PBE run on V5Co4As4 [I4/m] finished: maximum site-projected spin moment = 0.930 μ_B
PBE run on Zn2NiO3 [P-3m1], -3% biaxial strain in the (0001) plane finished: maximum site-projected spin moment = 1.528 μ_B, strain energy = 16.46 meV/atom, mean in-plane stress σ_∥ (positive = tensile) = -9.129 GPa
LAK run on Co2AlO4 [Imma, orthorhombic] (remark: not the ground state) finished: maximum site-projected spin moment = 3.020 μ_B
PBE run on Fe6HgSi4 [R-3m, rhombohedral] finished: maximum site-projected spin moment = 1.790 μ_B
PBE run on Co2Pd3As [C2/m, monoclinic] finished: maximum site-projected spin moment = 1.550 μ_B
HSE06 run on MnCl2 [C2/m] finished: maximum site-projected spin moment = 4.551 μ_B
HSE06 run on LuVO3 [Pm-3m, cubic], on the lattice of PrVO3 (remark: doubtful) finished: maximum site-projected spin moment = 1.397 μ_B [experiment: unstrained LuVO3 (Pnma): ordered moment = 1.2 μB (single crystal, for V, single-crystal neutron diffraction and spherical neutron polarimetry)]
HSE06 run on CrS2 [P-3m1] finished: maximum site-projected spin moment = 2.703 μ_B
PBE run on CoPtGe3 [Pnma, orthorhombic] finished: maximum site-projected spin moment = 0.370 μ_B
rSCAN run on NdO [Fm-3m, cubic] finished: maximum site-projected spin moment = 3.015 μ_B
PBE+U run on Sr3GdRhO6 [R-3c, rhombohedral] finished: maximum site-projected spin moment = 6.840 μ_B
PBE run on La2Ni2Tl [Pbam, orthorhombic] finished: maximum site-projected spin moment = 0.000 μ_B
PBEsol run on NiCl2, sheet, -1.2% biaxial strain in its plane finished: maximum site-projected spin moment = 1.441 μ_B, strain energy = 2.815 meV/atom, average in-plane stress (tensile positive) = -0.912 N/m
rev-vdW-DF2 run on rhombohedral CrBr3 finished: maximum site-projected spin moment = 2.905 μ_B [experiment: ordered moment = 2.74 μB (rhombohedral layered, for Cr, 6 K, neutron powder diffraction)]
PBEsol run on VHfZrNbO8 [I-4, tetragonal] finished: maximum site-projected spin moment = 1.317 μ_B
RPBE run on AlMn [Pm-3m, cubic] (remark: not the ground state) finished: maximum site-projected spin moment = 2.880 μ_B [experiment: AlMn (τ, P4/mmm): ordered moment = 1.94 μB (for Mn)]